[hybrid DFT (HSE06)] Mg2Zn3Se5 (R3m): calculated lowest direct band-gap energy E_dir = 2.539 eV
[DFT (PBEsol)] Zn₂SSe (Pmn2₁), (010) in-plane biaxial strain of -0.8%: volume = 20.5 Å³ per atom
[DFT (PBE)] Ce₂Cl₃Br₃ (Pm): electronic DOS in a window of about ±0.2 eV centered on the Fermi energy = 1.515 states/eV per atom, spin polarisation of the electronic states near the Fermi level = 100 %, maximum site-projected spin moment = 0.986 μB
[DFT (PBE)] ZnMgSe₂ (P3m1): volume = 25.3 Å³ per atom
[DFT (PBE)] CuAsO₂ (P4mm) (remark: doubtful: it relaxed to a cell whose proportions differ from the given one's by over 8%): volume = 12.9 Å³ per atom
[rigid-ion Morse (force field)] Zn₂Mg₅O₇ (C2/m), (100) in-plane biaxial strain of +1.5%: strain energy per atom = 4.405 meV/atom, mean in-plane normal stress in the tension-positive convention = 4.891 GPa
[SevenNet-0 (machine-learned potential)] antifluorite magnesium plumbide, 8 GPa: volume = 23.4 Å³ per atom [lab value: Mg2Pb (Fm-3m) at ambient pressure: volume = 26.62 Å³/atom (diffraction)]
[DFT (PBEsol)] ScCl2 (Fm-3m): mass per unit volume = 3.127 g/cm³, average nearest-neighbour interatomic distance = 2.713 Å, unit cell dimension a = 6.266 Å, mean Cl-site bond distance (CN = 4) = 2.713 Å